DFT results

## AlGaInAs3 (Cm), neutral As-site vacancy (next to 2 Al, 1 Ga and 1 In), 36-atom cell
PBE results
avg. 1NN radial relaxation around the defect (+ outward, − inward): -0.174 angstrom
largest atomic shift in the host crystal: 0.763 angstrom

## NiCoFe (Imm2), (100) surface plane, 6.0 Å film
LDA results
remark: doubtful
total magnetic moment per atom: 1.65 Bohr magnetons per atom

## Cs2HF (R-3m), (11-20) surface, 8.6 Å film
PBE results
calculated minimum direct band gap: 2.369 eV

## GeSb2SeTe3 (R3m)
PET-OMat-S (machine-learned potential) results
remark: doubtful: it includes the strain energy of another functional's geometry
enthalpy of formation: -0.12 eV/atom

## MoCoSi (F-43m)
PBE results
volume: 14.2 Å3/atom

## Al2B4PN5 (C222), neutral O in an interstitial position, 24-atom cell
HSE06@PBE results
calculated largest energy gap near the Fermi level: 3.393 eV
calculated highest occupied to lowest unoccupied eigenvalue gap: 3.393 eV

## PtSn2S5Se (P3m1), Rh at the Pt position, 1 in 4
PBE results
remark: doubtful
total spin magnetic moment of the cell: 0.000 μ_B
largest local spin magnetic moment μ_spin: 0.000 μ_B

## AlInMgO4 (R3m), neutral In antisite on the Al site, 28-atom cell, from the pure elements
revPBE results
remark: doubtful: it includes the strain energy of another functional's geometry
formation enthalpy: 4.46 eV

## Si4GeC3 (P-43m)
r²SCAN results
remark: doubtful: it includes the strain energy of another functional's geometry
mixing enthalpy with respect to F-43m SiC and F-43m SiGe: 427.5 meV atom⁻¹

## In (indium metal) (Fm-3m), substitutional Ag impurity, 1 in 27
PBEsol results
a: 4.648 angstrom
average distance from the impurity site to the 12 nearest atoms: 3.220 angstrom
relative variation of the volume per atom: -1.346 %

## Ge (germanium)
PBE results
volume: 23.9 Å3/atom
measured: volume 22.64 Å³/atom (298 K, diffraction)

## BaSi2 (barium silicide) (P6/mmm), (11-20) surface plane, 12.3 Å film
PBE+D3(BJ) results
remark: doubtful: it includes the strain energy of another functional's geometry
surface energy: 0.54 J/m²

## Cu2NI (C2), (100) surface plane, 9.3 Å film
RPBE results
surface energy: 0.10 J/m²

## LiGaS2 (lithium gallium disulfide), (11-20)-oriented film, about 8 Å thick (on the ordered crystal's own axes)
PBEsol results
E_vac − E_CBM: 3.99 eV

## ZnHgTe2 (R3m), Au at the Zn position, 1 in 7
r²SCAN results
energy of substitution: 1.41 eV

## P2Se3 (diphosphorus triselenide) (P21/c), 2D sheet, 3 layers
PBE+D3(BJ) results
E_vac − E_CBM: 3.72 eV

## Al4GaScIn2O12 (P1)
LDA results
remark: doubtful: it includes the strain energy of another functional's geometry
enthalpy of formation: -2.82 eV/atom

## Ti2ZrN3 (P-3m1)
r2SCAN+rVV10 results
N(E) within ~0.2 eV of EF: 0.361 states/eV per atom

## 2H graphite (carbon), neutral single vacancy (site 2 of 2), 36-atom cell, from the pure elements
r²SCAN results
remark: doubtful: it includes the strain energy of another functional's geometry
formation enthalpy: 7.93 eV

## SnGe (P3m1), neutral Sn-site vacancy (site 3 of 3), 24-atom cell
r²SCAN results
avg. 1NN radial relaxation around the defect (+ outward, − inward): -0.470 angstrom
largest atomic shift in the host crystal: 0.569 angstrom

## Al3Co6TaTi2 (Pmm2)
LDA results
N(E) within ~0.4 eV of EF: 0.765 states/eV per atom
largest local spin magnetic moment μ_spin: 0.001 μ_B

## nantokite (copper monochloride), Br at the Cl position, 1 in 16
r²SCAN results
energy of substitution: 0.25 eV

## In2TeSe, sheet
HSE06 results
calculated energy gap: 2.10 eV

## SiGeO4 (P21), (100) surface plane, 4.4 Å film
PBE results
surface energy: 0.43 J/m²